According to PBE+D3(BJ), a 2D form of VSSe (P63mc) (4 layers) has an electronic density of states near the Fermi level (within about 0.2 eV) of 0.372 states/eV per atom, a spin polarization near the Fermi level of -27.06 % and a maximum spin magnetic moment on a single atom of 0.853 Bohr magnetons. According to PW91, WC-type niobium nitride(11-20) (7.3 Å film) has an electronic density of states near the Fermi level (within about 0.2 eV) of 0.540 states/eV per atom. At the r²SCAN level, neutral O_{i} in palladium diarsenide (Pa-3) (24-atom cell, Pd-rich) (remark: doubtful: it includes the strain energy of another functional's geometry) shows a formation energy E_f of 0.57 eV. At the PBE+D2 level, a sheet of MgSn3O4 (Pmm2) (2 layers) (remark: doubtful) shows an E_vac − E_CBM of 3.63 eV. According to MACE-MPA-0 (machine-learned potential), the (010) surface of Mg2HgZnO4 (Amm2) (15.9 Å film) has an E_surf of 0.69 J/m2. At the HSE level, a sheet of BN (P-6m2) (1 layer) shows a calculated direct band gap of 6.127 eV. Experimentally, BN (hexagonal (h-BN), P63/mmc) has a smallest direct gap of 6.45 eV (film, doped, 300 K, photocurrent excitation spectroscopy). According to r²SCAN, a 2D form of β-vanadium pentoxide (P21/m) (2 layers) has a calculated direct band gap of 2.111 eV. Measurements on bulk V2O5 (Pmmn) find a smallest direct gap of 2.3 eV (powder, diffuse reflectance). According to GGA-PBE, ordered Zr0.5Ti0.5Cu(110) (P4/mmm) (6.7 Å film) has a magnetic moment of 0.23 μB per atom. At the HSE06@PBE level, a 2D form of monoclinic indium monoselenide (C2/m) (2 layers) shows a VBM depth below vacuum of 5.84 eV. At the HSE level, CdHgSSe(11-20) (R3m) (4.3 Å film) shows a calculated energy band gap of 2.38 eV. According to GGA-PBEsol, the (100) surface of LiGaSSe (Pmn21) (9.7 Å film) has an E_surf of 0.32 J/m2. At the r²SCAN level, Zr_{Hf} in hafnium nitride (P63/mmc) (under -3% of biaxial strain in the (0001) plane, 25% Zr) shows an electronic density of states near the Fermi level (within about 0.4 eV) of 0.267 states/eV per atom. At the GGA-PBE level, GeSnSTe (R3m) shows an atomic volume of 27.0 Å³ per atom. At the Stillinger-Weber (force field) level, Cd2HgS2Te (P3m1) shows a lowest optical-branch frequency at the BZ center (negative for an imaginary mode) of 52.50 cm^-1. According to GGA-PBEsol, Na2MnCl4 (Pbam) has an atomic volume of 22.0 Å³ per atom. As measured, Na2MnCl4 (Pbam) has a volume of 22.66 Å³/atom (diffraction). At the DFT-LDA level, TiWSi4 (F222) shows a length of lattice vector a of 4.623 Å, a lattice constant b of 8.148 Å, a c-axis lattice parameter of 8.480 Å, a density ρ of 7.153 g/cm^3, an average nearest-neighbor distance ⟨dNN⟩ of 2.490 Å and a minimum distance between any two atoms of 2.468 Å. According to GGA-PBEsol, ordered SnS0.5Se0.5(100) (Pmn21) (6.2 Å film) has an average nearest-neighbor distance ⟨dNN⟩ of 2.558 Å, a film thickness (nucleus to nucleus) of 3.946 Å and a minimum distance between any two atoms of 2.415 Å. According to PBE+D3, MgCdHgZnTe4 (C2) has a calculated energy band gap of 0.72 eV. According to HSE06@PBE, a 2D form of ordered In0.5Ga0.5Se (P3m1) (1 layer) (remark: doubtful) has a VBM depth below vacuum of 6.31 eV. According to r²SCAN, neutral Zn_{Cd} (site 2 of 3) in BeCd3Zn2S6 (P3m1) (36-atom cell) (remark: doubtful: the cells may differ in a second way, such as a distortion that only some of them made, so their differences needn't come from the stated change) has a maximum host-atom displacement Δr_max of 0.391 Å. At the optB88-vdW level, neutral Sn_{S} in MgSn2SSe2 (P-3m1) (24-atom cell) shows a calculated E_LUMO − E_HOMO of 0.000 eV. According to rVV10, N_{S} in PdSeS (P21/c) (1 in 8) (remark: doubtful: the moment doesn't fit the electron count, so bands are partly filled on this k-mesh) has a net spin magnetic moment per cell of 0.630 Bohr magnetons and a maximum spin magnetic moment on a single atom of 0.195 Bohr magnetons. According to GGA-PBEsol, ZrWC2(11-20) (P-6m2) (6.2 Å film) has an electronic density of states near the Fermi level (within about 0.2 eV) of 0.571 states/eV per atom. At the GGA-PBEsol level, the (111) surface of L12 NbCo3 (Pm-3m) (12.4 Å film) shows an electron work function of 4.99 eV. According to GGA-PBE, Ba10InAl10Bi (Pmm2) (remark: doubtful: it includes the strain energy of another functional's geometry) has a formation energy of -0.36 eV per atom. According to GGA-PBEsol, CoPtAl2 (P21) has a minimum distance between any two atoms of 2.410 Å. According to rev-vdW-DF2, a 2D form of indium(I) iodide (Cmcm) (1 layer) has an E_vac − E_CBM of 2.76 eV. At the r2SCAN+D3(BJ) level, In6Ga2Te3Se5 (Pm) shows an atomic volume of 30.7 Å³ per atom. At the r²SCAN level, the (0001) surface of MgCuO3 (R-3) (9.1 Å film) shows an average nearest-neighbor distance ⟨dNN⟩ of 1.900 Å, a film thickness (nucleus to nucleus) of 6.826 Å and a minimum distance between any two atoms of 1.826 Å. At the GGA-PBEsol level, CoNiAl2 (P4/mmm) shows an incompressibility of 177 GPa. At the GGA-PBE level, Se_{N} in cubic aluminum nitride (F-43m) (1 in 27) (remark: doubtful) shows a net spin magnetic moment per cell of 0.391 Bohr magnetons and a maximum spin magnetic moment on a single atom of 0.002 Bohr magnetons. According to r²SCAN, CaBe2As2 (P-3m1) has a calculated energy band gap of 0.97 eV.